Cd2SiO4 (Fddd) by rVV10 => mean atomic volume 13.0 Å³ per atom
Bi2CdS4 (C2/m), cell and ions relaxed in r2SCAN+rVV10 by G₀W₀@r2SCAN, plus r2SCAN's shift by spin-orbit coupling => calculated direct band gap 1.74 eV
wurtzite ZnO (P63mc) by GGA-PBEsol => isotropic shear modulus 40.7 GPa, aggregate Young's modulus 112 GPa, isotropic Poisson's ratio 0.372, single-crystal elastic constant C11 203 GPa, single-crystal elastic constant C12 124 GPa, single-crystal elastic constant C13 110 GPa; vs measured: shear modulus = 45.6 GPa (polycrystal, 298 K, density 5700 kg/m3, read from graph), Young's modulus = 120 GPa (303 K), Poisson's ratio = 0.36 (polycrystal, 298 K), C11 = 206 GPa (wurtzite, 298 K), C12 = 117.7 GPa (wurtzite, 298 K), C13 = 104.2 GPa (wurtzite)
rock-salt BaTe (Fm-3m) by vdW-DF3-opt2 => calculated direct band gap 1.86 eV
antifluorite magnesium silicide by optB88-vdW => bulk elastic modulus 54 GPa; vs measured: bulk modulus = 57 GPa
rhombohedral B4C (R-3m) by B3LYP => ΔH_f -0.05 eV/atom; vs measured: formation enthalpy = -17.1 kcal/mol (298 K)
B2 PdAl (Pm-3m) by BLYP => ΔH_f -0.83 eV/atom; vs measured: PdAl (phase not stated): formation enthalpy = -180 kJ/mol
hexagonal Laves phase NbFe2 by optB86b-vdW => magnetization M 0.14 μB/atom
orthorhombic germanium disulfide by HSE06+D3 => mean atomic volume 24.5 Å³ per atom; vs measured: volume = 24.82 Å³/atom (diffraction)
zircon-type lutetium orthovanadate by r2SCANh (remark: the highest polar mode's) => ω_TO(Γ) 837 cm-1
B2 cobalt aluminide (Pm-3m) by GGA-PBE => mean atomic volume 11.6 Å³ per atom
rocksalt niobium monocarbide (Fm-3m) by revPBE => magnetization M 0.00 μB/atom
rocksalt ytterbium monoselenide by GGA-PBE => bulk elastic modulus 50 GPa; vs measured: bulk modulus = 61 GPa (powder, high-pressure X-ray diffraction)
Ba2In2Se5 (Pbca), on the r2SCAN+rVV10 structure by G₀W₀@HSE06 => calculated direct band gap 3.04 eV
gamma titanium aluminide by DFT-LDA => mean atomic volume 15.3 Å³ per atom
Ba6BiB3S12 (P21/c), cell and ions relaxed in r2SCAN+rVV10 by G₀W₀@HSE06 => calculated direct band gap 4.21 eV